Simulation summary

Q: What does r2SCAN+rVV10 give for a tellurium atom occupying an iodine lattice site in CaMn$_{2}$I$_{6}$ (calcium manganese iodide) [P$\bar{3}$1m] (substituted fraction x = 1/18)?
A: The net μ$_{spin}$ per cell is 29 Bohr magnetons and the max. atomic spin moment m$_{s}$ is 4.640 Bohr magnetons.

Q: What does r2SCAN meta-GGA give for neutral carbon at an interstitial site in intermetallic La$_{4}$Sn$_{3}$ [I$\bar{4}$3d] (28-atom simulation cell)?
A: The maximum host-atom displacement Δr$_{max}$ is 0.360 angstrom.

Q: What does DFT (PBEsol) give for ScNbPt2Sn2 [Pmn21]?
A: The mean atomic volume is 20 Å³ per atom.

Q: What does HSE06 hybrid DFT give for a neutral cesium interstitial in CsRbAuP (cesium rubidium gold phosphide) [Ama2] (32-atom simulation cell)?
A: The computed largest energy gap near the Fermi level is 1.525 eV and the computed energy of the lowest unoccupied state relative to the highest occupied state is 0.000 eV.

Task: estimate the r2SCAN+D3(BJ)-ATM result for Pd6CuAl2 [Fmmm].
Answer: mean atomic volume 14 Å³ per atom

Task: estimate the r2SCAN meta-GGA result for a magnesium atom occupying an indium lattice site in Yb$_{3}$InC (ytterbium indium carbide) [Pm$\bar{3}$m] (substituted fraction x = 1/8).
Answer: per-atom volume change ΔV/V$_{0}$ 0.469 %

Q: What does HSE06 hybrid DFT give for the (100) surface of AuIn3 [Pmmn] (10.4 Å film) (remark: doubtful: it includes the strain energy of another functional's geometry)?
A: The surface energy γ is 0.6 J/m².

Q: What does MACE-MPA-0 (machine-learned potential) give for a cadmium atom occupying a copper lattice site in intermetallic MgHfNiCu [F$\bar{4}$3m] (substituted fraction x = 1/8)?
A: The ΔE$_{sub}$ is 0.7 eV.

Task: estimate the TASK result for a chlorine atom occupying an oxygen lattice site (site 3 of 3) in Y$_{2}$V$_{2}$O$_{7}$ (yttrium vanadium oxide) [C2/m] (substituted fraction x = 1/21).
Answer: net μ$_{spin}$ per cell 7 Bohr magnetons and max. atomic spin moment m$_{s}$ 1.713 Bohr magnetons

Q: What does ωB97X give for PdSe$_{2}$ (palladium selenide) [P2$_{1}$/c] (remark: doubtful)?
A: The computed largest energy gap near the Fermi level is 4.990 eV and the computed energy of the lowest unoccupied state relative to the highest occupied state is 4.990 eV.
Experiment gives PdSe2 (layered pentagonal, Pbca) a band gap of 0.5 eV (optical transmission and reflection).

Q: What does r2SCAN+SOC give for a neutral potassium interstitial in antifluorite K$_{2}$IrBr$_{6}$ (36-atom cell, chemical potentials of the pure elements) (remark: doubtful: it includes the strain energy of another functional's geometry)?
A: The ΔE$_{f}$ is -2.9 eV.

Q: What does HSE06 hybrid DFT give for the (001) surface of Zr$_{5}$C$_{4}$N [Immm] (film 16.4 angstroms in thickness) (remark: doubtful: it includes the strain energy of another functional's geometry)?
A: The surface energy γ is 3.6 J/m².

Task: estimate the r2SCAN meta-GGA result for intermetallic LaRuIn [P$\bar{6}$2m].
Answer: lattice parameter a 7.496 angstrom, cell parameter along the c axis 4.242 angstrom, theoretical density 8.561 g/cm3, avg. NN distance r$_{NN}$ 2.921 angstrom and minimum distance between any two atoms 2.804 angstrom

Q: What does HSE06 hybrid DFT give for Heusler ScPd$_{2}$Al?
A: The density of states within about 0.2 eV of the Fermi energy is 0.380 states/eV per atom and the Fermi velocity averaged over the Fermi surface is 8.091 10⁵ m/s.

Q: What does PET-MAD-S 1.6+D3(BJ) (machine-learned potential) give for K$_{4}$In$_{4}$AsP$_{3}$ [P1]?
A: The mean atomic volume is 29 Å³ per atom.

Task: estimate the HISS result for Fe substituting for Co in Ta4RhCo [P4/mcc] (1 in 4).
Answer: density of states within about 0.4 eV of the Fermi energy 0.593 states/eV per atom

Task: estimate the vdW-DF3-opt1 result for In substituting for Al in BaZn2AlSn [I4mm] (1 in 5).
Answer: density of states within about 0.4 eV of the Fermi energy 0.347 states/eV per atom

Task: estimate the r2SCAN+D3(BJ)-ATM result for a neutral Zr-on-In antisite in Zr3InN2 [P63/mmc] (36-atom cell).
Answer: density of states within about 0.4 eV of the Fermi energy 0.438 states/eV per atom

Task: estimate the DFT-LDA result for a nanosheet of SnCl$_{2}$ (tin chloride) [C2/m] (1-layer-thick film).
Answer: hole effective mass m$_{h}$* harmonically averaged over directions 2.522 mₑ

Task: estimate the PET-OMat-S (machine-learned potential) result for Sr4Ga2SiGeN2 [Pm].
Answer: S-wave velocity of the polycrystalline material 2.733 km/s and elastic Debye temperature θ$_{D}$ 313.7 K

Task: estimate the DFT (PBEsol) result for a film with its surfaces parallel to the (110) planes of SrTiF$_{6}$ (strontium titanium fluoride) (about 9 Å thick, orientation given in the ordered crystal's axes, with chlorine in place of the outermost fluorine).
Answer: E$_{vac}$ − E$_{CBM}$ 5.2 eV

Q: What does r2SCAN meta-GGA give for a neutral Cu vacancy in BaCuGa3 [I4mm] (25-atom cell, from the pure elements)?
A: The ΔE$_{f}$ is 0.8 eV.

Task: estimate the HSE06 hybrid DFT result for a sulfur atom occupying a chlorine lattice site in MgO$_{8}$Cl$_{2}$ [P2$_{1}$/c] (substituted fraction x = 1/8).
Answer: computed largest energy gap near the Fermi level 5.455 eV, computed energy of the lowest unoccupied state relative to the highest occupied state 2.535 eV, net μ$_{spin}$ per cell 1 Bohr magnetons and max. atomic spin moment m$_{s}$ 0.550 Bohr magnetons

Q: What does DFT (PBEsol) give for the (100) surface of MgCdSSe [Pmn2$_{1}$] (film 4.2 angstroms in thickness)?
A: The surface energy γ is 0.4 J/m².